Computed values

1. CuNaO in I4/mmm, No. 139: DFT-r2SCAN formation energy from the elements -1.1 eV per atom
2. 2H-SiC in P63mc, at 5 GPa: DFT-PBE (remark: without LO-TO splitting) highest phonon wavenumber at q = 0 (without LO–TO splitting) 837 cm⁻¹ [experimental value: SiC (3-layer polytype, F-43m) at ambient pressure: highest zone-centre phonon 795 cm⁻¹ (Raman)]
3. Mg2ZnO3 in P-3m1: r2SCAN+D4 (remark: without LO-TO splitting) highest phonon wavenumber at q = 0 (without LO–TO splitting) 640 cm⁻¹
4. Hf₄Zn₃SnO₁₂ in Im3̄, No. 204, +2.4% uniaxial strain along [110]: DFT-PBEsol cell volume per atom 12 Å³/atom